With r2SCAN meta-GGA, we obtain for scheelite-type calcium molybdate (space group I41/a) (remark: the highest polar mode's) a TO phonon frequency at Γ of 800 cm-1. Calculations on copper(I) fluoride (CuF) (space group F-43m) with vdW-DF-cx yield a net magnetic moment μ of 0.00 Bohr magnetons per atom. Calculations on In4P6S18 (space group P21/c) with revTPSS (remark: it relaxed far from the starting structure) yield an enthalpy of formation of -0.40 eV atom⁻¹. With revPBE, we obtain for CeCu2Si2 (cerium copper silicide) (space group I4/mmm) a cell parameter a of 4.105 Å and a unit cell dimension c of 9.914 Å. In the lab, it shows a = 4.1, c = 9.91 Å (X-ray powder diffraction). Calculations on wurtz-stannite copper zinc silicon sulfide (on the r2SCAN structure) with HSE06 hybrid DFT yield a calculated direct gap E_g^dir of 2.67 eV. In the lab, it shows a smallest direct gap of 3.48 eV (wurtz-stannite, single crystal, E parallel to c, extrapolated to 0 K, piezoreflectance). Calculations on α-bismuth oxide (on the r2SCAN structure) with LC-ωPBE yield a calculated band gap E_g of 8.07 eV. Measurements on it find a band gap of 2.8 eV (α, monoclinic). With vdW-DF2, we obtain for KF (space group Fm-3m) a volume per atom of 19.6 Å³ per atom. As measured, KF (Fm-3m) has a volume of 19.11 Å³/atom (diffraction). Calculations on Ag5SbS4 (space group Cmc21) with HSE06 hybrid DFT yield a volume per atom of 22.4 Å³ per atom. Experimentally, Ag5SbS4 (Cmc21) has a volume of 21.06 Å³/atom (diffraction). With HSE06+D3, we obtain for orthorhombic SiP (space group Cmc21) an enthalpy of formation of -0.17 eV atom⁻¹. Experimentally, it has a formation enthalpy of -62 kJ/mol (298 K, relative to white phosphorus). Calculations on La3S4 (space group I-43d) with revTPSS yield a shear modulus (isotropic average) of 35.0 GPa, an isotropic Young's modulus of 91.8 GPa, an aggregate Poisson's ratio of 0.313, a single-crystal elastic constant C11 of 128 GPa, a single-crystal elastic constant C12 of 58.2 GPa and a single-crystal elastic constant C13 of 58.2 GPa. With DFT (PBEsol), we obtain for cubic Laves phase Ir2Gd a volume per atom of 17.7 Å³ per atom. Experimentally, it has a volume of 17.93 Å³/atom (diffraction). Calculations on double perovskite cesium sodium iron chloride with rev-vdW-DF2 yield a calculated band gap E_g of 0.75 eV. In experiments on it, the band gap is 2.48 eV (cubic ordered double perovskite, single crystal, 90 K, optical absorption). With MS2, we obtain for NaCl-type neodymium nitride a volume per atom of 16.8 Å³ per atom. In experiments on it, the volume is 16.90 Å³/atom (diffraction). Calculations on 1T-zirconium diselenide with revTPSS yield a calculated direct gap E_g^dir of 1.17 eV. In experiments on it, the smallest direct gap is 1.61 eV. Calculations on Rb4GeP4Se12 (space group Pca21) with r2SCANh yield an enthalpy of formation of -0.69 eV atom⁻¹. With SCAN, we obtain for zinc selenite (ZnSeO3) (space group Pbca) a volume per atom of 13.4 Å³ per atom. As measured, it has a volume of 13.40 Å³/atom (diffraction). Calculations on cubic silicon pyrophosphate (space group Pa-3) with HSEsol yield a maximum Gamma-point phonon wavenumber with the LO-TO correction of 1392 cm-1. With HSE06 hybrid DFT, we obtain for ZrGeO4 (space group I41/a) a volume per atom of 10.4 Å³ per atom. When it is measured, the volume is 10.41 Å³/atom (diffraction). Calculations on Pt5Se4 (space group P21/c) with revPBE yield a volume per atom of 19.5 Å³ per atom. In experiments on it, the volume is 18.35 Å³/atom (diffraction). Calculations on strontium thiogallate (SrGa2S4) (space group Fddd) with r2SCAN+rVV10 yield a calculated band gap E_g of 3.20 eV. Experimentally, SrGa2S4 (Fddd) has a band gap of 4.4 eV (orthorhombic). With MS2, we obtain for galaxite (manganese aluminate) a calculated direct gap E_g^dir of 2.65 eV. Calculations on RbCuZrS3 (space group Cmcm) (on the r2SCAN structure) with r2SCANh yield a calculated direct gap E_g^dir of 1.44 eV. Measurements on it find a band gap of 1.44 eV (diffuse reflectance). Calculations on Tl4Nb2S11 (thallium niobium sulfide) (space group P-1) with DFT (PBEsol) yield a volume per atom of 24.9 Å³ per atom. In the lab, it shows a volume of 25.44 Å³/atom (diffraction). With r2SCAN meta-GGA, we obtain for rocksalt lanthanum antimonide a volume per atom of 35.3 Å³ per atom. Measurements on it find a volume of 34.17 Å³/atom (diffraction).